DFT results

At the r2SCANh level, MgZrO3 [R-3] (in the unit cell of MgTiO3) shows a calculated Eg (direct) of 6.030 eV.

At the HSEsol+SOC level, BaCaAs2 [P-6m2] (uniaxial ε_[1-100] = +2%, ε⊥ = 0) shows a calculated Eg (direct) of 1.088 eV, an E_strain of 3.007 meV atom⁻¹ and a longitudinal stress in uniaxial tension (+) or compression (−) of 1.554 GPa.

At the hybrid DFT (HSE06) level, gahnite (ZnAl2O4) (-2.25% uniaxial deformation along [110]) shows a calculated Eg (direct) of 5.964 eV, an E_strain of 4.580 meV atom⁻¹ and a longitudinal stress in uniaxial tension (+) or compression (−) of -6.968 GPa.

According to hybrid DFT (HSE06), CaSc2ZrO6 [R3] has a calculated Eg (direct) of 6.156 eV.

At the TPSSh level, In4AlP4Sb [Imm2] shows a calculated Eg (direct) of 0.908 eV.

According to N12-SX, BeTe [F-43m] (+1.5% uniaxial strain along [001]) has a calculated Eg (direct) of 4.388 eV. Experiment gives unstrained BeTe (zinc blende, F-43m) a smallest direct gap of 4.1 eV (300 K, optical reflection).

According to HISS, BaAs2N [C2/m] (remark: doubtful) has a calculated Eg (direct) of 0.779 eV.

According to HSEsol, Mg2CdO3 [C2/c] has a calculated Eg (direct) of 3.273 eV.

At the r2SCAN+rVV10 level, La2Zr2O7 [C2/m] shows a calculated Eg (direct) of 4.571 eV.

According to DFT-PBEsol, SrCaZr2O6 [Pmc21] has a calculated Eg (direct) of 3.908 eV.

According to GW (G0W0 from HSE06), ZrGeO4 [I41md] has a calculated Eg (direct) of 4.495 eV.

At the LDA (VWN) level, InAlPAs [R3m] (external pressure of 1 GPa) shows a calculated Eg (direct) of 1.079 eV.

At the B1WC level, ScAlPAs [R3m] shows a calculated Eg (direct) of 2.347 eV.

At the hybrid DFT (HSE06) level, InAl5N4As2 [R3] (+2.4% (0001) biaxial strain) shows a calculated Eg (direct) of 2.272 eV.

At the PBE0-1/3 level, stannite BeCu2SnS4 shows a calculated Eg (direct) of 2.744 eV.

At the WC level, BaMg2P2 [I4/mmm] shows a calculated Eg (direct) of 1.235 eV.

According to r2SCAN+D3(BJ), YSeI [Pmmn] (under biaxial strain of -3% in the (001) plane, other dimensions fixed) has a calculated Eg (direct) of 2.319 eV.

At the DFT (r2SCAN) level, LuSc5N6 [P-3m1] shows a calculated Eg (direct) of 1.141 eV.

At the DFT (LDA) level, GeSi5C6 [P31m] (in the unit cell of SnSi5C6) shows a calculated Eg (direct) of 2.443 eV.

At the hybrid DFT (HSE06) level, Pb2In2O5 [P4/mmm] (in the unit cell of Ba2In2O5) shows a calculated Eg (direct) of 1.964 eV.

At the CAM-B3LYP level, Ba2AgAuO4 [C2/m] shows a calculated Eg (direct) of 5.882 eV, an arithmetic mean of the Voigt and Reuss shear moduli of 26.08 GPa, a Young's modulus (Voigt–Reuss–Hill average) of 70.58 GPa, an isotropic Poisson ratio (VRH) of 0.353, a polycrystalline longitudinal elastic wave velocity vl of 3.945 km/s and a S-wave velocity of the polycrystalline material of 1.879 km/s.

According to vdW-DF-cx, defect chalcopyrite CdAl2Se4 [I-4] has a calculated Eg (direct) of 2.103 eV. In the lab, it shows a band gap of 3.07 eV (single crystal, 85 K, transmittance and reflectance).

According to evGW0@r2SCAN, Na2MgHgF6 [R3] (-0.5% uniaxial deformation along [1-100]) has a calculated Eg (direct) of 7.163 eV.

According to r2SCAN+SOC, Pb2O3 [P21/c] (at 12 GPa) has a calculated Eg (direct) of 1.478 eV.